V2Se5 (#15)
functional: PET-OMat-S (machine-learned potential)
elastic Debye temperature: 250.7 K

AlNbO4 (#216), under 2 GPa
functional: DD-r2SCANH
calculated band gap: 9.29 eV

SrCuO2 (Cmcm), -3% biaxial strain in the (010) plane
functional: DFT-PBEsol
remark: without LO-TO splitting
highest zone-center phonon frequency: 643 cm-1
experimental value: unstrained SrCuO2 (Cmcm): highest zone-centre phonon 580 cm⁻¹ (single crystal, polarized far-infrared reflectivity fit)

Ag3Al5 (Amm2)
functional: EAM (force field)
remark: doubtful: it relaxed to a cell whose proportions differ from the given one's by over 8%
bulk modulus: 102 GPa

ordered Sn0.5Ge0.25Si0.25 (#25), +1.5% equibiaxial strain in (001)
functional: PET-OMat-S (machine-learned potential)
volume: 29.3 Å³/atom

ScZrAl4 (#216)
functional: r2SCAN+SOC
volume: 17.7 Å³/atom

CsAgSnCl6 (#149)
functional: SOGGA11
mean electron effective mass: 0.97 m_e

CdAs2 (Pna21)
functional: PET-OMAD-S (machine-learned potential)
mean lattice thermal conductivity at 300 K: 3.277 W/(m K)
mean lattice thermal conductivity at 300 K with a single isotope of each element: 3.298 W/(m K)

BaLaPd2Sb2 (P-3m1)
functional: LDA+U+SOC
density of states within about 0.2 eV of the Fermi level: 0.481 states/eV per atom

Lu2TeH4 (#166)
functional: DFT-PBEsol
hole mass (harmonic mean over directions): 0.084 m_e
shear modulus (Hill average): 64.74 GPa
Young's modulus (Hill average): 155.3 GPa
elastic constant C11: 186.0 GPa
elastic constant C12: 41.82 GPa

LiTaO3 (#65)
functional: DFT-r2SCAN
volume: 12.8 Å³/atom
experimental value: LiTaO3 (R3c): volume 10.57 Å³/atom (293 K, diffraction)

orpiment (As2S3)
functional: PET-OMAD-S+D3(BJ) (machine-learned potential)
remark: doubtful: it relaxed to a cell whose proportions differ from the given one's by over 8%
formation energy: -0.23 eV/atom
experimental value: formation enthalpy -0.199 eV/atom (orpiment, 298.15 K)

TiMoCAs (#187)
functional: DFT-PBEsol
density of states within about 0.2 eV of the Fermi level: 0.400 states/eV per atom
shear modulus (Hill average): 120.1 GPa
Young's modulus (Hill average): 304.4 GPa
elastic constant C11: 351.8 GPa
elastic constant C12: 117.8 GPa
elastic constant C13: 167.7 GPa

ordered Sn0.2Ge0.8 (#160), under 6 GPa
functional: SOGGA
volume: 22.9 Å³/atom

V2Nb2CN3 (#38)
functional: DFT-PBEsol
volume: 9.7 Å³/atom

AgIn3Sb2Te2 (P-4m2)
functional: DFT-r2SCAN
volume: 34.7 Å³/atom